Simulation summary

zinc-blende silver monoiodide (starting from the I-4m2 structure) was studied in PBE+D3(BJ), where its calculated band-gap energy equals 1.34 eV. As measured, it has a band gap of 2.8 eV (zincblende).
orthorhombic MoTeO6 (Pmn21, No. 31) was studied in DFT-LDA, where its calculated band-gap energy equals 0.00 eV.
cubic NbMnCoAl (F-43m, No. 216) (-1% isotropic strain within the (001) plane) was studied in GGA-PBE (remark: doubtful: so small a gap may close between the k-points), where its calculated band-gap energy equals 0.03 eV.
A sheet of TaMoS2Se2 was studied in WC, where its calculated band-gap energy equals 0.00 eV.
monoclinic lithium iron(III) diphosphate (P21, No. 4) was studied in GGA-PBEsol (remark: doubtful), where its calculated band-gap energy equals 0.89 eV. Measurements on it find an optical gap of 2.58 eV (single crystal, absorption edge in optical transmission).
Within GGA-PBE, trigonal WMoSe2Te2 (P3m1, No. 156) (uniaxially strained by +1.6% along [1-100]) (remark: doubtful: the gap is so narrow that the bands may be crossed or inverted) is found to have a calculated band-gap energy of 0.11 eV.
Within HSE06@PBE, cinnabar-type mercury(II) selenide is found to have a calculated band-gap energy of 1.14 eV. Experimentally, HgSe (F-43m) has a band gap of 0.0 eV (zero-gap material).
Within vdW-DF2, rhombohedral BiAlO3 (R3c, No. 161) (uniaxially strained by -2.4% along [0001]) is found to have a calculated band-gap energy of 2.97 eV.
A sheet of GeTe was studied in HSE06@PBE, where its calculated band-gap energy equals 1.21 eV.
monoclinic TiCoNi2Si4 (Pm, No. 6) was studied in rSCAN, where its calculated band-gap energy equals 0.00 eV.
Within GGA-PBEsol, cubic manganese ditelluride (Pa-3, No. 205) (with the lattice vectors of RuTe2) is found to have a calculated band-gap energy of 0.00 eV.
Within PBE+rVV10L, trigonal TiMo3Se4Te4 (P3m1, No. 156) (+2% isotropic strain within the (0001) plane) is found to have a calculated band-gap energy of 0.00 eV.
Ge3Si5 (C2/c) was studied in PBE0, where its calculated band-gap energy equals 1.79 eV.
Within GGA-PBE, rhombohedral iron palladium (R-3m, No. 166) (-3% isotropic strain within the (0001) plane) is found to have a calculated band-gap energy of 0.00 eV.
Within HSE, orthorhombic Cd2HgSTe2 (Imm2, No. 44) (uniaxially strained by +1.6% along [001], zero transverse strain) is found to have a calculated band-gap energy of 0.59 eV.
Within rev-vdW-DF2, orthorhombic silicon(IV) selenide (Ibam, No. 72) (with the lattice vectors of SiS2) is found to have a calculated band-gap energy of 1.01 eV. In experiments on unstrained SiSe2 (phase not stated), the band gap is 2.4 eV.